- V₂Sn (#139): DFT (PBEsol) D(E) averaged from about 0.2 eV below to about 0.2 eV above EF 0.667 states/eV per atom, mean carrier speed at the Fermi energy 3.297 10⁵ m/s, polarization-averaged intraband plasma energy 3.908 eV, ħω_p,ab 3.858 eV, Drude plasma energy ħω_p along the c axis 4.006 eV, directionally averaged resistivity–mean free path product 12.70 10⁻¹⁶ Ω m²
- LaTi2Zn (P4/mmm), on the lattice of LaSc2Zn: DFT (r2SCAN) (remark: doubtful) D(E) averaged from about 0.2 eV below to about 0.2 eV above EF 1.387 states/eV per atom
- MgPtPdSn (F-43m): HSEsol D(E) averaged from about 0.2 eV below to about 0.2 eV above EF 0.280 states/eV per atom, mean carrier speed at the Fermi energy 11.95 10⁵ m/s, G_VRH 42.51 GPa, aggregate Young's modulus Y (VRH) 116.4 GPa, elastic stiffness constant C11 171.8 GPa, elastic stiffness constant C12 136.8 GPa
- Nb₆RhNi (#200): r²SCAN+rVV10 D(E) averaged from about 0.2 eV below to about 0.2 eV above EF 0.754 states/eV per atom
- Ta₄Cr (#166): DFT (PBEsol) D(E) averaged from about 0.2 eV below to about 0.2 eV above EF 1.126 states/eV per atom
- Pd2Si (Immm): optB88-vdW D(E) averaged from about 0.2 eV below to about 0.2 eV above EF 0.356 states/eV per atom, mean carrier speed at the Fermi energy 8.078 10⁵ m/s, polarization-averaged intraband plasma energy 6.934 eV, ħω_p,ab 7.394 eV, Drude plasma energy ħω_p along the c axis 5.908 eV, directionally averaged resistivity–mean free path product 9.089 10⁻¹⁶ Ω m² [experiment: Pd2Si (P-62m): plasma energy = 2.8 eV (Drude fit to optical constants)]
- CoGe₂ (#225): DFT (PBEsol) D(E) averaged from about 0.2 eV below to about 0.2 eV above EF 0.449 states/eV per atom, mean carrier speed at the Fermi energy 6.115 10⁵ m/s
- epsilon-TiO, (0001) plane strained biaxially by +4.5%, remaining dimensions unchanged: GFN1-xTB (tight binding) D(E) averaged from about 0.2 eV below to about 0.2 eV above EF 1.159 states/eV per atom, elastic strain energy 47.30 meV/atom, average in-plane normal stress (+ tensile, − compressive) 13.97 GPa
- Pt7Ni2 (P-31m), +2.4% biaxial strain in the (11-20) plane, other dimensions held: hybrid DFT (HSE06) D(E) averaged from about 0.2 eV below to about 0.2 eV above EF 0.491 states/eV per atom, spin polarization P close to the Fermi level -20.90 %, largest local magnetic moment (spin contribution) 1.512 μB
- 3R-NbSe₂, -1% uniaxial deformation along [112̄0]: rVV10 D(E) averaged from about 0.2 eV below to about 0.2 eV above EF 0.982 states/eV per atom, mean carrier speed at the Fermi energy 2.256 10⁵ m/s, elastic strain energy 0.836 meV/atom, uniaxial normal stress (compression negative) -1.199 GPa
- LaYGaZn (#216), constrained to the LaYGaAl lattice: DFT (r2SCAN) D(E) averaged from about 0.2 eV below to about 0.2 eV above EF 0.759 states/eV per atom, mean carrier speed at the Fermi energy 3.352 10⁵ m/s, polarization-averaged intraband plasma energy 3.485 eV, directionally averaged resistivity–mean free path product 18.50 10⁻¹⁶ Ω m²
- Sc₃GaO (#221): hybrid DFT (HSE06) D(E) averaged from about 0.2 eV below to about 0.2 eV above EF 0.480 states/eV per atom